DFT results

We ran DFT-HSE06 on CaCO3 [P21/c] and found that its strength of the strongest infrared line in HSE06 is 840 km/mol per formula unit, its strength per volume of all the infrared lines in HSE06 is 81.72 km/mol per Å³, its share of the strongest infrared line in the strength of all, in HSE06 is 21 % and its highest vibration at Γ, without the longitudinal shift, in HSE06 is 1326 cm⁻¹. As measured, CaCO3 (Pnma) has a highest zone-centre phonon of 1575 cm⁻¹ (298 K, Raman spectroscopy).